| formula | space group | system | measured | functional | atomic volume [Å^3/atom] |
|---|---|---|---|---|---|
| MgInCH | P4/mmm | - | - | DFT (PBE) | 12.9 |
| ReWS4 | P-6m2, No. 187 | under an applied pressure of 2 GPa | - | rev-vdW-DF2 | 17.1 |
| Cd2PbTe3 | P3m1, No. 156 | - | - | PBE+D3 | 38.3 |
| Al2Co3Hf | P6/mmm, No. 191 | - | - | DFT (PBE) | 13.7 |
| WZ aluminum arsenide | - | - | AlAs (F-43m): volume 22.67 Å³/atom (diffraction) | PET-MAD-S 1.6 (machine-learned potential) | 22.9 |
| Si3C2Ge | P3m1 | - | - | DFT (LDA) | 12.6 |
| 1T-tantalum diselenide | - | biaxial ε∥ = -1%, (0001) plane | unstrained TaSe2 (P63/mmc): volume 21.75 Å³/atom (diffraction) | rev-vdW-DF2 | 21.5 |
| Ni2CoIrSi4 | Pm, No. 6 | - | - | DFT (PBE) | 12.7 |